First-principles data

At the GFN1-xTB (tight binding) level, InAl7N2P6 [Pmm2, orthorhombic] (-1.2% strain applied along the [010] axis) shows a volume of 20 Å³/atom.
At the DFT-r2SCAN level, Mg3S2Te [P63mc, hexagonal] shows a volume of 26 Å³/atom.
According to DFT-r2SCAN, Nb3V [Cmcm, orthorhombic] (-3% strain applied along the [001] axis) has a volume of 17 Å³/atom.
At the PET-OMAD-S (machine-learned potential) level, BaAl2Ga2O7 [P63/m, hexagonal] shows a volume of 12 Å³/atom.
In the lab, ZnS (16-layer polytype, P63mc) shows a volume of 19.78 Å³/atom (diffraction). At the Stillinger-Weber (force field) level, 9R-ZnS shows a volume of 20 Å³/atom.
According to DFT-r2SCAN, AgAlSiS4 [C2] has a volume of 22 Å³/atom.
At the WC level, FeIr3 [Pm-3m] shows a volume of 14 Å³/atom.
At the DFT-PBEsol level, wurtzite SiGe [P63mc, hexagonal] shows a volume of 21 Å³/atom.
At the DFT-r2SCAN level, Ba3PbO4 [Cmmm] shows a volume of 20 Å³/atom.
According to Stillinger-Weber (force field), Hg3Zn5S6Se2 [P3m1] (+1.6% biaxial strain in the (0001) plane) has a volume of 23 Å³/atom.
At the DFT-r2SCAN level, Cu9NTe3 [Pm-3m, cubic] shows a volume of 16 Å³/atom.
At the DFT-HSE06 level, Pb4SSeTe2 [C2] shows a volume of 32 Å³/atom.
At the MACE-MPA-0 (machine-learned potential) level, TaTiNbW4Cr [R-3m] (R-3m order with 100% unlike pairs) shows a volume of 16 Å³/atom.
Measurements on unstrained LiNbO2 (P63/mmc) find a volume of 9.66 Å³/atom (diffraction). According to PET-OMAD-S (machine-learned potential), layered LiNbO2 (-1.5% strain applied along the [1-100] axis) has a volume of 9 Å³/atom.
When RhSn (P213) is measured, the volume is 16.90 Å³/atom (diffraction). At the MS2 level, B20 RhSn shows a volume of 17 Å³/atom.
At the DFT-PBEsol level, AlB2N2P [P3m1, trigonal] (P = 6 GPa) shows a volume of 9 Å³/atom.
When CuMoO4 (P-1) is measured, the volume is 12.68 Å³/atom (diffraction). According to DFT-r2SCAN, CuMoO4 [Cmcm, orthorhombic] has a volume of 13 Å³/atom.
According to DFT-HSE06, TiAu4 [I4/m, tetragonal] (+1.5% strain applied along the [100] axis) has a volume of 17 Å³/atom.
When HfN (Fm-3m) is measured, the volume is 11.53 Å³/atom (diffraction). According to DFT-PBEsol, HfN [P63/mmc] has a volume of 11 Å³/atom.
According to DFT-r2SCAN, TaNbZn4Tl2 [P4/mmm, tetragonal] (+0.5% (110) biaxial strain) has a volume of 17 Å³/atom.
According to DFT (LDA), Ta2VFe3 [R-3m, rhombohedral] (remark: doubtful) has a volume of 12 Å³/atom.
According to r²SCAN+D3(BJ), HfNbSe2Te2 [Cm] has a volume of 26 Å³/atom.
Measurements on RbLaS2 (R-3m) find a volume of 30.54 Å³/atom (293 K, diffraction). According to PBEsol+D3, RbLaS2 [R-3m, rhombohedral] has a volume of 30 Å³/atom.
At the DFT-r2SCAN level, Rh5Sn3 [Cmmm, orthorhombic] shows a volume of 16 Å³/atom.
At the DFT-r2SCAN level, Pb2Sn2MgCdTe6 [C2] shows a volume of 32 Å³/atom.
According to DFT-PBEsol, Cd5SSeTe3 [R3m] (+4.5% biaxial strain in the (0001) plane) has a volume of 33 Å³/atom.
According to MACE-MPA-0 (machine-learned potential), Al3Ga [Pm-3m, cubic] has a volume of 17 Å³/atom.
At the GAM level, MgAg6Al [P4/mmm, tetragonal] shows a volume of 18 Å³/atom.
At the r²SCAN+D3(BJ) level, Hf2SnS4Se2 [P3m1, trigonal] (+0.75% (0001) biaxial strain) shows a volume of 24 Å³/atom.
According to rev-vdW-DF2, NbWS5 [P21/m, monoclinic] has a volume of 19 Å³/atom.
In experiments on HI (C2/c), the volume is 28.91 Å³/atom (diffraction). According to BEEF-vdW, HI [Pnma, orthorhombic] has a volume of 37 Å³/atom.
At the DFT-r2SCAN level, MgZrAg [P4/nmm, tetragonal] shows a volume of 20 Å³/atom.